First-principles data

* Mo2P3 [P-6m2], +2.25% biaxial strain in the (0001) plane: PET-MAD-S 1.6 (machine-learned potential) (remark: without LO-TO splitting) ω$_{max}$(Γ) 545 cm⁻¹
* InGa3AlN5 [R3m], +1.6% biaxial strain in the (0001) plane: HSE06 calculated E$_{gap}$ 1.96 eV
* rhombohedral calcium palladium hydride (CaPdH$_2$) [R$\bar{3}$m]: vdW-DF-cx cell volume per atom 14.2 Å³ per atom
* Cu2Ga2Se3S [C2], at 4 GPa: LDA calculated minimum direct band gap 0.475 eV [experiment: CuGaS0.5Se1.5 (alloy, I-42d) at ambient pressure: optical gap 1.67 eV (absorption)]
* 10H-ZnS: TASK calculated minimum direct band gap 3.877 eV [experiment: ZnS (zincblende, F-43m): band gap 3.68 eV (300 K)]
* rhombohedral gallium sulfide (GaS) [R$\bar{3}$m]: PBEsol+D3(BJ) calculated E$_{gap}$ 1.33 eV [experiment: GaS (3-layer polytype, R-3m): band gap 2.55 eV (film, room-temperature photoluminescence)]
* cubic cobalt nitride (Co$_8$N) [Fm$\bar{3}$m]: PBEsol second-order elastic constant C$_{44}$ 134.0 GPa, highest spin magnetic moment among all atomic sites 1.914 μ_B, Poisson's ratio (Voigt–Reuss–Hill average) 0.301, longitudinal wave velocity of the polycrystalline aggregate 6.664 km s⁻¹, polycrystalline transverse sound velocity 3.556 km s⁻¹, Debye temperature from elastic constants 550.7 K
* Cs2MgSiTe4 [I-42m]: PBEsol electron effective mass m* 0.44 mₑ
* Cd2HgS3 [Imm2]: PBEsol mass density 5.764 g/cc, average nearest-neighbor distance 2.530 Å, lattice parameter a 4.143 Å, lattice constant b 12.41 Å, lattice parameter c 5.845 Å, average Hg-site bond length (4 nearest neighbors) 2.548 Å
* rhombohedral cadmium rhodium fluoride (CdRhF$_6$) [R$\bar{3}$]: PBEsol electronic density of states near the Fermi level (within about 0.2 eV) 0.844 states/eV per atom, spin polarisation near the Fermi level -97.02 %, highest spin magnetic moment among all atomic sites 0.580 μ_B
* trigonal RuPbTeO$_6$ [P312], at 5 GPa: HSE06 cell volume per atom 13.6 Å³ per atom
* orthorhombic Ta$_3$Ru$_4$Cu intermetallic [Pmmm], +4.5% uniaxial strain along [001], other dimensions held: HISS+SOC calculated E$_{gap}$ 0.00 eV
* Ni2AuSn [Fm-3m]: HSE06 electronic density of states near the Fermi level (within about 0.2 eV) 0.352 states/eV per atom, ⟨v$_F$⟩ 10.12 10⁵ m/s
* monoclinic Bi$_2$Sc$_6$SbS$_3$ [C2/m], -1.6% uniaxial strain along [010]: HISS cell volume per atom 21.3 Å³ per atom
* tetragonal cadmium mercury selenide (CdHgSe$_2$) [I$\bar{4}$2d]: PBEsol (remark: doubtful: two programs disagree under PBEsol) linear CTE α$_{avg}$ (300 K) 2.659 ppm/K
* monoclinic HgAg$_2$GeS$_2$Se$_2$ [C2]: PBEsol E$_{form}$ -0.21 eV per atom
* CuAu2SbSe4 [I-4]: HSE06 (remark: doubtful: the cell and its end members may not have kept one structure) mixing energy relative to Cu$_3$SbSe$_4$ and Au$_3$SbSe$_4$ in the I$\bar{4}$2m structure -0.659 meV atom⁻¹
* beta′-MoO$_3$: PBEsol cell volume per atom 13.6 Å³ per atom [experiment: volume 13.18 Å³/atom (diffraction)]
* rhombohedral cesium potassium zinc phosphide (Cs$_2$K$_2$ZnP$_2$) [R$\bar{3}$m], +0.75% biaxial strain in the (11-20) plane: PBEsol (remark: without LO-TO splitting) ω$_{max}$(Γ) 405 cm⁻¹
* monoclinic Al$_2$Ag$_2$STe$_3$ [C2], at 1.5 GPa: r2SCAN cell volume per atom 27.3 Å³ per atom
* trigonal PtHf$_3$S$_3$Se$_5$ [P3m1], +2% biaxial strain in the (0001) plane: r2SCAN+rVV10 (remark: without LO-TO splitting) ω$_{max}$(Γ) 311 cm⁻¹
* tetragonal Ag$_2$Na$_2$Br$_3$I [P4/mmm]: PET-OMAD-S (machine-learned potential) cell volume per atom 25.4 Å³ per atom
* trigonal Al$_3$In$_3$PAs$_5$ [P3m1]: MS-PBEl cell volume per atom 25.6 Å³ per atom
* K2TaNb5O16 [P1]: PBEsol (remark: doubtful: the cell isn't fully relaxed; without LO-TO splitting) ω$_{max}$(Γ) 889 cm⁻¹